Crystal & Space group & System & Functional & Mean atomic volume [Å3/atom] & measured \\
\hline
SnGeSi2O8 & Cmm2, #35 & - & DFT (PBEsol) & 9.3 & - \\
In3GaSbAs3 & Amm2, #38 & - & r2SCAN meta-GGA & 28.6 & - \\
MgYSn2 & P4/mmm, #123 & - & HSE06 hybrid DFT & 24.6 & - \\
Ta2Nb2CN & P3m1 & +2% biaxial strain in the (0001) plane & MS-PBEl & 14.0 & - \\
ZnSiAs2 & R3m, #160 & - & r2SCAN meta-GGA & 21.8 & - \\
Sr2Sn & Fm-3m & - & PET-MAD-S 1.6 (machine-learned potential) & 43.1 & Sr2Sn (Pnma): volume = 37.94 Å³/atom (diffraction) \\
LaRh2P2 & I4/mmm, #139 & - & PET-OMat-S (machine-learned potential) & 17.7 & - \\
HfSn2Te6 & P-3m1, #164 & - & r²SCAN+D3(BJ) & 32.2 & - \\
HfScSi & Ima2, #46 & - & HSE06 hybrid DFT & 19.3 & - \\
PtAg2Zn3 & P4/mmm, #123 & - & r²SCAN+SOC & 15.1 & - \\
MnPtO3 & R-3, #148 & - & CHGNet 0.3.0 (machine-learned potential) & 11.9 & - \\
ZnSb2 & Immm, #71 & - & DFT (PBEsol) & 24.0 & - \\
A15 Ta3Au & - & -0.5% uniaxial strain along [001] & SCAN+rVV10 & 17.1 & unstrained Ta3Au (Pm-3n): volume = 17.78 Å³/atom (diffraction) \\
Sn2SSeTe2 & Pm & - & BEEF-vdW & 31.3 & - \\
Ca7MgSeSTe6 & Pm, #6 & - & r2SCAN meta-GGA & 36.6 & - \\
W2Mo & P4/mmm & - & mBEEF & 15.4 & - \\